Computed values

| Compound | Space group | System | Theory | Remark | Result | expt. |
|---|---|---|---|---|---|---|
| Cd3HgS2Te2 | R3m | - | r2SCAN | - | lattice parameter along the a axis 4.398 Å; lattice parameter c 43.24 Å; mass density 5.895 g/cc; ⟨d_NN⟩ 2.627 Å | - |
| MgCo2O4 | Fd-3m | - | LDA+SOC | - | calculated E_gap 0.72 eV | - |
| trigonal ordered WSe1.6Te0.4 | P3m1 | - | LDA | - | density of states within about 0.4 eV of the Fermi energy 0.445 states/eV per atom | - |
| tetragonal YPd5Al2 | I4/mmm | P = 10 GPa | r2SCAN | - | density of states within about 0.2 eV of the Fermi energy 0.240 states/eV per atom | - |
| tetragonal YFeCd5 | P4/mmm | under biaxial strain of +1.6% in the (110) plane, other dimensions fixed | HSE12 | not the ground state | density of states within about 0.4 eV of the Fermi energy 0.432 states/eV per atom; largest atomic spin magnetic moment 3.193 Bohr magnetons | - |
| orthorhombic In2B2As3Sb | Fmm2 | P = 1 GPa | r2SCAN | - | cell volume per atom 21.4 Å^3/atom | - |
| hexagonal PdCuIn | P-6m2 | - | PET-OMat-S (machine-learned potential) | - | E_form -0.22 eV atom⁻¹ | - |
| hexagonal ZrCrN2 | P-6 | - | rev-vdW-DF2 | - | cell volume per atom 10.8 Å^3/atom | - |
| tetragonal ordered TaNiAl0.5In0.5 | P-4m2 | - | HSE06 | - | calculated minimum direct band gap 0.240 eV; isotropic shear modulus μ (Hill approximation) 93.80 GPa; Hill-averaged Young's modulus 237.3 GPa; C11 293.8 GPa; C12 111.8 GPa; C13 99.60 GPa | - |
| tetragonal La5AgSe8 | I-4 | - | BEEF-vdW | - | calculated E_gap 1.48 eV | - |
| triclinic ordered Ba2HgAs0.5P1.5 | P1 | ordering with P1 symmetry, 44% of pairs unlike | MACE-MPA-0 (machine-learned potential) | - | isotropic shear modulus μ (Hill approximation) 17.89 GPa; Hill-averaged Young's modulus 46.08 GPa; Γ-point frequency of the computational cell's topmost phonon branch 235.8 1/cm; configurational energy relative to the ordered Cm structure containing 44% unlike pairs 3.786 meV/atom; Poisson's ratio (Voigt–Reuss–Hill average) 0.288; polycrystalline longitudinal sound velocity 3.205 km s⁻¹ | - |
| monoclinic SrYLuF8 | C2/c | - | PET-MAD-S 1.6 (machine-learned potential) | - | isotropic shear modulus μ (Hill approximation) 33.89 GPa; Hill-averaged Young's modulus 90.56 GPa; Γ-point frequency of the computational cell's topmost phonon branch 498.8 1/cm; total energy with respect to the C2-ordered phase -0.708 meV/atom; Poisson's ratio (Voigt–Reuss–Hill average) 0.336; polycrystalline longitudinal sound velocity 4.832 km s⁻¹ | - |
| trigonal Pb5CdS3Te3 | P3m1 | - | r²SCAN+rVV10 | - | calculated minimum direct band gap 0.490 eV | - |
| monoclinic Ti2Ge2Te7 | C2/m | - | r2SCAN | doubtful: it includes the strain energy of another functional's geometry | E_form -0.26 eV atom⁻¹ | - |
| rhombohedral Ca2AuO2Cl | R-3m | ε_biax = -1% in the (0001) plane | MS0 | doubtful | hole effective mass (harmonic mean over directions) 1.471 m_0 | - |
| thortveitite (scandium pyrosilicate) | C2/m | - | PBEsol+SOC | - | calculated E_gap 4.42 eV | - |
| AlB2-type plutonium diboride | - | under uniaxial strain of +3% in the [0001] direction | r2SCAN | not the ground state | cell volume per atom 12.0 Å^3/atom | unstrained PuB2 (P6/mmm): volume 11.57 Å³/atom (diffraction) |
| Ag6BiSbTe4Se4 | P1 | - | PET-MAD-S 1.6 (machine-learned potential) | - | frequency of the lowest Γ-point optical mode (negative values denote imaginary frequencies) 12.04 1/cm | - |
| trigonal Ca3Al3Sn2VO14 | P321 | - | PBEsol | - | median photon energy hν for optical transitions 6.711 eV | - |
| tetragonal GaSnBi | I4mm | - | PBEsol | - | E_form 0.05 eV atom⁻¹ | - |
| tetragonal LiScPdGe | P4/nmm | - | r2SCAN | - | total energy with respect to the F-43m-ordered phase 274.3 meV/atom | - |
| CoCuAl4O8 | F-43m | - | r2SCAN | - | E_form -2.61 eV atom⁻¹ | - |
| C22H24S2 | P-1 | - | PET-OMat-S+D3(BJ) (machine-learned potential) | doubtful: it relaxed to a cell whose proportions differ from the given one's by over 8% | cell volume per atom 9.1 Å^3/atom | volume 9.79 Å³/atom (300 K, diffraction) |
| monoclinic C30H18 | P2_1/c | P = 4 GPa | r²SCAN+rVV10 | - | conduction-band effective mass 1.53 m_0 | - |
| Ta7Co | Pm-3 | - | PBEsol | - | Poisson's ratio (Voigt–Reuss–Hill average) 0.337; polycrystalline longitudinal sound velocity 4.439 km s⁻¹; transverse wave speed c_T in a polycrystalline solid 2.201 km s⁻¹; Debye characteristic temperature from elastic data 286.2 K | - |
| SrAuCdGe2 | I-4m2 | - | r2SCAN | - | mass density 8.069 g/cc; ⟨d_NN⟩ 2.761 Å; lattice parameter along the a axis 4.479 Å; lattice parameter c 11.12 Å; average distance from the Sr site to its 16 nearest neighbors 3.486 Å | - |
| monoclinic C6H6BFO2 | P2_1/c | ε_biax = -1% in the (010) plane | HSE06+D3 | - | calculated minimum direct band gap 5.022 eV; hole effective mass (harmonic mean over directions) 3.395 m_0; total energy per atom referenced to zero strain 0.542 meV/atom; mean biaxial stress (tension positive) -0.397 GPa | - |
| CaRhN | P42/mmc | - | PBEsol | - | calculated E_gap 0.00 eV | - |
| trigonal Ga2Al4AsBi5 | P3m1 | - | PBEsol | - | C44 20.11 GPa; Poisson's ratio (Voigt–Reuss–Hill average) 0.293; polycrystalline longitudinal sound velocity 3.460 km s⁻¹; transverse wave speed c_T in a polycrystalline solid 1.871 km s⁻¹; Debye characteristic temperature from elastic data 199.4 K | - |
| Ta3NbMo2 | I4/mmm | -0.5% biaxial strain in the (001) plane | PBEsol | - | density of states within about 0.4 eV of the Fermi energy 0.970 states/eV per atom; total energy per atom referenced to zero strain 0.877 meV/atom; mean biaxial stress (tension positive) -1.658 GPa | - |
| monoclinic C4Cl6Ge2O4Ru | P2_1/c | P = 1 GPa | r²SCAN+rVV10 | - | cell volume per atom 19.8 Å^3/atom | C4Cl6Ge2O4Ru (P21/c) at ambient pressure: volume 22.58 Å³/atom (diffraction) |
| CaRuPb2O6 | R-3 | R-3 order with 57% unlike pairs | r2SCAN | - | density of states within about 0.4 eV of the Fermi energy 0.218 states/eV per atom; spin polarisation near the Fermi level 78.14 %; largest atomic spin magnetic moment 1.341 Bohr magnetons | - |